formula, space group, case, experimental value, theory, remark, result
monoclinic ZrSn3Se8, "P2/m, No. 10", -, -, HISS, doubtful, electronic DOS in a window of about ±0.4 eV centered on the Fermi energy 0.016 states/eV per atom
tetragonal W3Cr2(101) surface, "P4/mmm, No. 123", 11.9 Å thick, -, HSE06, -, calculated bandgap 0.00 eV
Ba2PbB6O12, R-3, "La substituting for Ba, 1 in 4", -, HISS, -, calculated largest energy gap near the Fermi level 4.787 eV; calculated energy gap between occupied and unoccupied states 0.000 eV; net spin magnetisation per cell 1 μB; highest spin magnetic moment among all atomic sites 0.191 μB
rhombohedral Ag3Cu3Al, "R3m, No. 160", -, -, r2SCAN+SOC, -, electronic DOS in a window of about ±0.4 eV centered on the Fermi energy 0.267 states/eV per atom
cubic MgZrRhAl, "F-43m, No. 216", "Si_Al, substitution level 1/8", -, MS1, -, calculated largest energy gap near the Fermi level 0.641 eV; calculated energy gap between occupied and unoccupied states 0.000 eV
monoclinic Ge3S2I2, "C2/m, No. 12", "2D slab, 1-layer", -, HISS+SOC, -, calculated minimum direct band gap 1.946 eV
MgCd3Zn2S6, P31m, -, -, PBEsol, -, θ_D from the mean sound velocity 265.3 K
tetragonal Ga2Se2Te, "I4_1md, No. 109", -, "a = 7.261, c = 10.72 Å (diffraction)", HSE06, -, lattice parameter a 7.349 Å; c-axis length 10.88 Å
orthorhombic BaAg5Zn2(010) surface, "Immm, No. 71", 11.4 Å thick, -, r2SCAN+rVV10, -, workfunction 3.63 eV
tetragonal W2Ir9Pt, "P4/mmm, No. 123", "neutral Va_Ir (site 3 of 4), relative to the pure elements, supercell of 48 atoms", -, r2SCAN, -, formation enthalpy 2.80 eV
MgPd2Cu, -, "(110)-oriented slab, thickness ~11 Å, Al replacing the outermost Cu atoms", -, WC, -, electronic DOS in a window of about ±0.2 eV centered on the Fermi energy 0.369 states/eV per atom
ZrRuAu2, P4/mmm, -, -, HSE06, doubtful, electronic DOS in a window of about ±0.4 eV centered on the Fermi energy 0.138 states/eV per atom
trigonal Mo4S5Se2Te, "P3m1, No. 156", "As_S (site 3 of 5), substitution level 1/15", -, r2SCAN+D3(BJ), -, lattice parameter a 3.258 Å; c-axis length 25.14 Å; average distance from the impurity site to the 3 nearest atoms 2.538 Å; change in average atomic volume -0.316 %
cubic CaAg4Bi, "F-43m, No. 216", -, -, HSE06, -, electronic DOS in a window of about ±0.4 eV centered on the Fermi energy 0.322 states/eV per atom
tetragonal BaAg2Zn2, "I4/mmm, No. 139", -, -, PET-MAD-S 1.6 (machine-learned potential), without LO-TO splitting, top zone-centre optical mode 149 1/cm
cubic Pd3In7, "Im-3m, No. 229", "Bi_Pd, substitution level 1/12", -, r2SCAN, -, electronic DOS in a window of about ±0.4 eV centered on the Fermi energy 0.277 states/eV per atom
monoclinic Hf5C4N(100) surface, "C2/m, No. 12", 4.7 Å thick, -, HISS, -, workfunction 4.44 eV
trigonal Li2TeF6, "P-31m, No. 162", -, -, PBEsol, -, θ_D from the mean sound velocity 404.9 K
tetragonal K2Na2SSe, "P4mm, No. 99", -, -, r2SCAN+SOC, -, calculated largest energy gap near the Fermi level 2.711 eV; calculated energy gap between occupied and unoccupied states 2.711 eV
orthorhombic TiMo5IrAg, "Pmm2, No. 25", "Mg_Ag, substitution level 1/4", -, HSE06, -, electronic DOS in a window of about ±0.4 eV centered on the Fermi energy 0.695 states/eV per atom
rhombohedral RaGa2Br6, "R3, No. 146", "2D slab, 2L", -, PET-MAD-S 1.6+D3(BJ) (machine-learned potential), -, cleaving energy 0.20 J/m^2
MgGeAs2, I-42d, "Cu substituting for Ge, 1 in 10", -, r2SCAN, -, lattice parameter a 5.940 Å; c-axis length 11.13 Å; average distance from the impurity site to the 4 nearest atoms 2.358 Å; change in average atomic volume -0.476 %
trigonal LaAg3Sb2, "P-3m1, No. 164", "neutral Sb_Ag (6-fold site), supercell of 36 atoms", -, HSE06, -, calculated energy gap between occupied and unoccupied states 0.000 eV
orthorhombic Co5Al3, "Cmmm, No. 65", -, -, PBEsol, -, mean atomic volume 11.1 Å³ per atom